Calculated properties

PbGeSi2O8 (space group C2/m)
functional: SevenNet-0 (machine-learned potential)
formation energy per atom: -1.80 eV per atom

MgZn5O6 (space group P31m), -2.25% biaxial strain in (0001), no Poisson relaxation
functional: optB88-vdW
mh* (harmonic average over directions): 0.605 m0

Y2TiAlO6 (space group Fm-3m)
functional: PBEsol
magnetization M: 0.06 μB/atom

cinnabar-type mercury selenide, (0001) in-plane biaxial strain of -1%
functional: LDA
calculated minimum direct energy gap: 0.570 eV
experiment: unstrained HgSe (F-43m): band gap 0.0 eV (zero-gap material)

Al4Se3S (space group P3m1), (0001) in-plane biaxial strain of -1%
functional: PBE+D3(BJ)
lattice parameter a: 3.649 Å
lattice parameter c: 16.19 Å
crystal density: 3.353 g/cc
average distance from each atom to its closest neighbor: 2.409 Å
shortest Se–neighbor distance in the first coordination shell: 2.431 Å
maximum distance from Se to its first-shell neighbors: 2.432 Å

PdNi3Si4 (space group Pm), -1% [100] uniaxial strain
functional: PBE
volume: 12.9 A^3/atom

BaGa2As2 (space group P2_1/c), at p = 1.5 GPa
functional: PBEsol
volume: 24.4 A^3/atom
experiment: BaGa2As2 (P21/c) at ambient pressure: volume 25.62 Å³/atom (200 K, diffraction)

NbWSe4 (space group P-3m1)
functional: PBE+D3(BJ)
volume: 20.5 A^3/atom

wurtzite beryllium telluride, (0001) in-plane biaxial strain of -1.2%
functional: PBE
static relative permittivity: 8.4

Pb2SiN2Cl2 (space group C2/m), at p = 2 GPa
functional: GLLB-SC
calculated minimum direct energy gap: 3.920 eV

Li4AuNiO5 (space group Cmcm)
functional: PBE+U
volume: 10.4 A^3/atom

wurtzite cadmium sulfide
functional: PBE+D3
G_Hill: 14.69 GPa
Young's modulus (Voigt–Reuss–Hill average): 40.66 GPa
c11: 80.80 GPa
c12: 52.21 GPa
c13: 43.74 GPa
experiment: shear modulus 15 GPa (hexagonal, polycrystal, 293 K), Young's modulus 45 GPa, C11 90.7 GPa, C12 55.4 GPa (greenockite, single crystal), C13 46.2 GPa (hexagonal, single crystal)

InGaAlSb3 (space group Pmm2)
functional: PBEsol
lattice parameter a: 4.431 Å
lattice parameter b: 4.434 Å
lattice parameter c: 18.79 Å
crystal density: 5.190 g/cc
average distance from each atom to its closest neighbor: 2.692 Å

Zr2Ta3NbN6 (space group P-6m2)
functional: PBEsol
crystal density: 11.54 g/cc
average distance from each atom to its closest neighbor: 2.198 Å
lattice parameter a: 3.003 Å
lattice parameter c: 16.62 Å
avg. NN distance at the Zr site (6 neighbors): 2.265 Å

Ni4GeSi3 (space group R3)
functional: r2SCAN
volume: 11.5 A^3/atom

Mn3Ni3AsP2 (space group P-6)
functional: PET-OMat-S (machine-learned potential)
formation energy per atom: -0.48 eV per atom

InPO3 (space group R32)
functional: PBE
calculated minimum direct energy gap: 1.197 eV

Fe4Co2PtNi (space group C2/m)
functional: PBEsol
magnetization M: 1.85 μB/atom

SnSi2CGe2 (space group I-4m2)
functional: PBEsol
volume: 18.8 A^3/atom

Al2SeS (space group Pmn2_1), +0.8% [100] uniaxial strain
functional: PBE
volume: 25.5 A^3/atom

CuScCl4 (space group Cmmm), at 6 GPa
functional: PBEsol
volume: 19.3 A^3/atom

calcite-type aluminum orthoborate, (0001) in-plane biaxial strain of +3%
functional: PBEsol
relative change in the (0001) interplanar spacing: -1.591 %

HfZrGe2O8 (space group I-4)
functional: PBE
lattice parameter a: 4.911 Å
lattice parameter c: 10.65 Å
crystal density: 7.021 g/cc
average distance from each atom to its closest neighbor: 1.862 Å
shortest Ge–neighbor distance in the first coordination shell: 1.804 Å
maximum distance from Ge to its first-shell neighbors: 1.806 Å

VSnTe4 (space group P2/m)
functional: HSEsol
remark: not the ground state
maximum local spin moment: 1.809 μB

ScIn3N4 (space group Pm-3m)
functional: r2SCAN
remark: doubtful: it includes the strain energy of another functional's geometry
formation energy per atom: -0.44 eV per atom

Ti2S3Se (space group P3m1), +1.5% biaxial strain in the (0001) plane
functional: rev-vdW-DF2
strain energy: 3.512 meV atom⁻¹
average in-plane stress (tensile positive): 2.127 GPa

MoSSe, two-dimensional structure, +1% equibiaxial in-plane strain
functional: r2SCAN
lowest Γ-point phonon frequency excluding acoustic modes (imaginary reported as negative): 128.8 1/cm

Ga4TeSeS2, two-dimensional structure, +1% equibiaxial in-plane strain
functional: PBEsol+D3(BJ)
remark: doubtful
EA: 4.12 eV

rutile-type silica
functional: PBEsol+D3(BJ)
energy difference ΔE with respect to the P6322 phase: -186.3 meV atom⁻¹

GaHfP2F (space group P-6m2)
functional: PBEsol
formation energy per atom: -0.98 eV per atom

CaCl2 (space group Fm-3m)
functional: GW (G0W0@LDA)
calculated minimum direct energy gap: 7.765 eV
experiment: CaCl2 (Pnnm): band gap 10.5 eV (single crystal, XPS and quantum yield)

ZrSSe (space group C2/m)
functional: PET-MAD-S 1.6+D3(BJ) (machine-learned potential)
lowest Γ-point phonon frequency excluding acoustic modes (imaginary reported as negative): 60.39 1/cm